YScGaN3 (Imm2)
functional: r2SCAN
unit-cell edge length a: 3.204 Å
unit-cell parameter b: 4.691 Å
cell parameter along the c axis: 9.544 Å
D_calc: 5.686 g/cm3
average nearest-neighbour interatomic distance: 2.199 Å

Bi4P2Te5Se (P3m1), -2% biaxial strain in the (10-10) plane
functional: MACE-MPA-0 (machine-learned potential)
mean atomic volume: 31.9 Å³ per atom

magnesium telluride (MgTe₃) (P4̄2₁m, tetragonal)
functional: PET-OMat-S (machine-learned potential)
heat of formation: -0.24 eV per atom

CsCl-type PdMg (Pm-3m)
functional: PBE
mean atomic volume: 16.6 Å³ per atom
experimental value: volume 15.78 Å³/atom (diffraction)

rock-salt tantalum(IV) carbide, -1.5% [001] uniaxial strain
functional: PBE
N(E) within ~0.2 eV of EF: 0.310 states/eV per atom
average vF: 9.669 10⁵ m/s
energy difference ΔE with respect to the unstrained lattice: 6.251 meV/atom
uniaxial stress (tension positive): -12.28 GPa

Ge2Bi2Te5 (Cm), +3% biaxial strain in the (010) plane
functional: PBE
first-shell Bi bond distance (max.): 3.582 Å
ε⊥ (normal to the (010) plane): -0.334 %

InGaSb2 (P3m1), on the lattice of InAlSb2
functional: r2SCAN
average nearest-neighbour interatomic distance: 2.715 Å
average Ga-site bond length (4 nearest neighbors): 2.710 Å

tungsten chromium molybdenum oxide (W₂CrMoO₁₂) (Imm2, orthorhombic)
functional: PET-MAD-S 1.6 (machine-learned potential)
mean atomic volume: 14.0 Å³ per atom